Q: What does r2SCAN+rVV10 give for ZrHf2Ge3Sb2Te (P4/nmm)?
A: The density is 9.17 g cm⁻³, the decomposition energy ΔEd (compound minus competing phases) is 8 meV/atom, the atomization energy per atom is 5.08 eV per atom and the DOS at EF is 0.23 per eV per atom.

Task: estimate the r2SCAN result for Ru8Ba3O24 (P2/m).
Answer: compression modulus 73 GPa

Q: What does r2SCAN give for Ta4TiAlLa4KO20 (P-1)?
A: The density is 6.01 g cm⁻³ and the atomization energy per atom is 7.02 eV per atom.

Q: What does r2SCAN give for the (20-1) surface of ThCN (C2/m) (remark: on (20−1), with the saddle 0.06 eV below the gas)?
A: The activation barrier Ea for dissociative adsorption of NH3(g) calculated with the r2SCAN functional is 0.00 eV.

Task: estimate the PBEsol result for MgIrCu (Imma).
Answer: compression modulus 158 GPa

Q: What does r2SCAN give for ZnBeGe2As4 (P-42c)?
A: The ΔHf is -0.2 eV per atom.

Task: estimate the r2SCAN+rVV10 result for GaY5S4 (Cmcm).
Answer: shear modulus 48 GPa and Young's modulus (Y) 122 GPa

Q: What does r2SCAN give for TaAsO4 (Pca21)?
A: The volume per atom is 15 A^3/atom.

Q: What does r2SCAN+rVV10 give for ordered Cs0.5K0.5Se (Pmc21)?
A: The ΔHf is -1.1 eV per atom.

Task: estimate the r2SCAN result for Au5Ag6Pt19B4 (Pm).
Answer: shear modulus 51 GPa and Young's modulus (Y) 141 GPa

Q: What does r2SCAN give for PbPt8 (P-31m)?
A: The compression modulus is 235 GPa.

Q: What does r2SCAN give for a (111) slab of Zn3Be9As4Te6 (C222)?
A: The surface energy per unit area is 0.5 J m⁻².

Q: What does r2SCAN give for CdMgB (P-3m1)?
A: The shear modulus is 42 GPa and the Young's modulus (Y) is 109 GPa.

Q: What does r2SCAN give for Zr19C16As4 (C2/m)?
A: The magnetic moment per atom is 0.0 Bohr magnetons per atom.

Task: estimate the r2SCAN result for Cu47PdGe6 (P1).
Answer: compression modulus 153 GPa

Task: estimate the r2SCAN+rVV10 result for GaLiSiTeSe3 (P1).
Answer: density 4.38 g cm⁻³, decomposition energy ΔEd (compound minus competing phases) 12 meV/atom and atomization energy per atom 3.58 eV per atom

Q: What does r2SCAN give for Zr2CaO5 (Cmcm)?
A: The high-frequency dielectric constant is 3.73, the frequency of the lowest-lying optic mode at the zone centre is 88 cm^-1 and the maximum zone-center phonon frequency with LO-TO splitting is 795 cm^-1.

In the lab, CoKO2 (P4/nmm) shows a volume of 14.36 Å³/atom (diffraction).
Task: estimate the r2SCAN+U result for CoKO2 (P63/mmc).
Answer: volume per atom 11 A^3/atom

Q: What does r2SCAN give for a (112) slab of Zr3GeO8 (I-42m)?
A: The surface energy per unit area is 1.5 J m⁻².

Task: estimate the r2SCAN result for a (110) slab of lutetium disilicate (Fd-3m).
Answer: IP 5.8 eV

Q: What does r2SCAN give for Be31La2Si2 (P-6) (remark: the magnetic order is undecided)?
A: The highest magnetic moment on any atom is 0.14 μB, the magnetisation μ0M is 0.04 T and the absolute value of the spin polarization at EF is 3 %.

Q: What does r2SCAN give for the (100) surface of Mg13Al16 (I-43m)?
A: The surface energy per unit area is 0.7 J m⁻².

Task: estimate the HSEsol result for SnCd7Mg16Se8S16 (Pm).
Answer: magnetic moment per atom 0.0 Bohr magnetons per atom

Q: What does r2SCAN give for the (10-10) surface of Ti2AlC MAX phase (P63/mmc)?
A: The WF is 4.1 eV.

Q: What does r2SCAN+rVV10 give for La5BaTe8 (I-4)?
A: The shear modulus is 26 GPa and the Young's modulus (Y) is 67 GPa.

Task: estimate the r2SCAN+U result for Ti5W7O52P8 (P-1).
Answer: shear modulus 61 GPa and Young's modulus (Y) 134 GPa

Task: estimate the r2SCAN+U result for a (011) slab of Ni11Zn2O13 (Immm).
Answer: IP 4.6 eV

Q: What does r2SCAN give for ordered Cd0.25Zn0.75Te (I-42m)?
A: The volume per atom is 30 A^3/atom.

Task: estimate the r2SCAN result for Al2Zn12Ni15As2 (R-3m).
Answer: volume per atom 12 A^3/atom

Q: What does HSE06 give for RuZn8Mg31O40 (Cmmm)?
A: The calculated band gap is 2.6 eV.

Q: What does vdW-DF3-opt2 give for MoBaS4 (C2/m)?
A: The density is 3.68 g cm⁻³ and the decomposition energy ΔEd (compound minus competing phases) is 197 meV/atom.

Q: What does r2SCAN give for a (010) slab of Pt6RhGe (Cmcm)?
A: The surface energy per unit area is 1.7 J m⁻².